We ran DFT (r2SCAN) on a (130) slab of Ba4ZnO (barium zinc oxide) (Immm, No. 71) and found that its surface formation energy is 0.27 J/m². We ran DFT (r2SCAN) on Fe8Ga2Ge (C2/m) and found that its total magnetic moment per atom is 1.87 μB/atom. We ran r2SCAN+rVV10 on cesium tellurate (012) (Pnma, No. 62) and found that its surface formation energy is 0.35 J/m². We ran DFT (r2SCAN) on LiCaNi2Ge2 (lithium calcium nickel germanide) (Pmn2_1, No. 31) and found that its electrical resistivity of a square nanowire 8 nm wide at 300 K (r2SCAN) is 32.0 uOhm cm. We ran DFT (r2SCAN) on Hg2Ni2OF6 (Fd-3m) and found that its ΔH_f is -1.80 eV atom⁻¹. When YbCuW2O8 (P2/c) is calculated with hybrid DFT (HSE06), the maximum magnetic moment on an individual atom is 0.98 Bohr magnetons, the saturation magnetisation μ_0M_s is 0.00 T and the lowest energy among non-FM spin configurations, referenced to FM is -3 meV per magnetic atom. When the Mg-Ag-Sn compound MgAg3Sn (Cmcm, No. 63) is calculated with DFT (r2SCAN), the calculated E_gap is 0.00 eV. When C-type scandium oxide is calculated with r2SCAN0, the calculated E_gap is 6.88 eV. Experiment gives Sc2O3 (Ia-3) a band gap of 5.9 eV (single crystal). When Hg2SnSiAs4 (I-4) is calculated with r2SCAN+rVV10, the V/N is 25.9 A^3/atom. We ran hybrid DFT (HSE06) on Cu2In2Se3S (C2, No. 5) and found that its calculated E_gap is 0.95 eV. In the lab, CuInSe1.5S0.5 (alloy, I-42d) shows a band gap of 1.1 eV (film, 295 K, optical transmission). When Y3ThMn4Si4 (yttrium thorium manganese silicide) (P4mm, No. 99) is calculated with DFT (r2SCAN), the V/N is 19.7 A^3/atom. When Ga8SbP7 (111) (F-43m, No. 216) is calculated with DFT (r2SCAN) (remark: may be polar), the surface formation energy is 1.18 J/m². When Ti2CuGe4 (titanium copper germanide) (Cmcm, No. 63) is calculated with r2SCAN, harmonic, the lowest optical phonon frequency ω_opt(Γ) in r2SCAN (< 0 if imaginary) is 62 cm^-1, the maximum Γ-point phonon frequency ω_max (r²SCAN, no non-analytic term correction) is 280 cm^-1, the lowest r2SCAN phonon frequency at zone-boundary points q = G/2 (negative if imaginary) is 33 cm^-1, the largest-magnitude imaginary frequency in the r2SCAN phonon spectrum (shown as negative, 0 if none) is 0 cm^-1, the highest frequency in the r²SCAN phonon dispersion is 284 cm^-1 and the avg. phonon freq. (DFT, r2SCAN) is 185 cm^-1. We ran AMSET without the carriers' screening of phonons (r2SCAN's bands fitted to HSE06's, with spin-orbit coupling) on chalcopyrite ZnSiP2 (I-42d) and found that its fraction of hole scattering due to polar phonons in the pure crystal at 600 K is 88 %, its p-type power factor anisotropy at 600 K (AMSET, best-axis peak over worst-axis value at the same doping) is 1.0, its p-type PF_max (AMSET, best axis, 600 K) is 49.2 μW/(cm K²), its AMSET electrical conductivity at 600 K for a hole concentration of 10¹⁹ cm⁻³ is 76 S/cm and its AMSET-calculated mobility at 600 K for a hole concentration of 10¹⁹ cm⁻³ is 47 cm2/V·s. We ran r2SCAN, from the Fermi surface on YAgSi (yttrium silver silicide) (P-62m, No. 189) and found that its average Drude plasma frequency is 1.31 eV. We ran DFT (r2SCAN) on indium tellurate (03-32) (P321, No. 150) and found that its surface formation energy is 1.39 J/m². When the V-W compound VW7 (R-3m, No. 166) is calculated with DFT (r2SCAN), the bulk modulus K is 305 GPa. We ran DFT (r2SCAN) on Ba5GeBr4 (I4/m) and found that its spin polarization of the current (negative for minority spin) is 0.00 %, its smallest principal plasma frequency is 2.73 eV, its largest plasma energy ħω_p along any direction is 3.26 eV, its resistivity–mean free path product is 31.6 10⁻¹⁶ Ω m², its minimum ρλ over the transport axes is 25.6 10⁻¹⁶ Ω m² and its ρ × λ (worst-case axis) is 35.9 10⁻¹⁶ Ω m². When Sr2Hf7O16 (strontium hafnium oxide) (R-3, No. 148) is calculated with hybrid DFT (HSE06), the low-frequency dielectric constant is 17.2. We ran DFT (r2SCAN) on Ca3LaIn4 (R-3m) and found that its r2SCAN resistivity of a square wire of width 8 nm at 300 K, including any spin-orbit correction is 58.8 uOhm cm, its electron Drude lifetime τ_D at T = 300 K from r2SCAN, with spin–orbit correction if any is 6.7 fs, its electrical resistivity due to phonon scattering at 77 K in the Ziman approximation, using r2SCAN with any correction for spin-orbit interaction is 8.36 uOhm cm, its unscreened plasma frequency (r2SCAN, spin-orbit corrected where applicable) is 4.40 eV, its d ln ρ_e-ph/dT at T = 300 K (r2SCAN, SOC-corrected where applicable) is 0.341 % per K and its resistivity anisotropy ρ_max/ρ_min (r2SCAN, with any spin-orbit correction) is 1.15. When GaAl3As4 (gallium aluminum arsenide) (P-43m, No. 215) is calculated with DFT (r2SCAN), the calculated E_g^dir is 1.68 eV. In the lab, Ga0.25Al0.75As (alloy, F-43m) shows a smallest direct gap of 2.42 eV (300 K, Schottky barrier photoresponse). When CdZn3S4 (cadmium zinc sulfide) (P-43m, No. 215) is calculated with DFT (r2SCAN), the aa component of the lattice thermal conductivity tensor at 300 K (BTE with r2SCAN force constants) is 14.97 W/m·K, the κ_L along b at 300 K (r2SCAN, phonon BTE) is 14.97 W/m·K, the c-axis lattice thermal conductivity at 300 K from the Boltzmann transport equation with r2SCAN is 14.97 W/m·K, the MFP below which phonons contribute 50% of κ_lat at 300 K (r²SCAN, BTE) is 234.4 nm, the directionally averaged lattice thermal conductivity κ_l at 300 K for a monoisotopic composition (Peierls–Boltzmann equation, r2SCAN) is 15.75 W/m·K and the r2SCAN BTE 4ph share of heat-carrying phonon scattering at T = 300 K is 18.9 %. When Sb2TeSe2 (Pnma, No. 62) is calculated with DFT (r2SCAN), the electronic contribution to the dielectric constant from r2SCAN is 19.49. We ran DFT (r2SCAN) on Sr3CaN2Cl2 (010) (Cm, No. 8) and found that its surface formation energy is 0.86 J/m².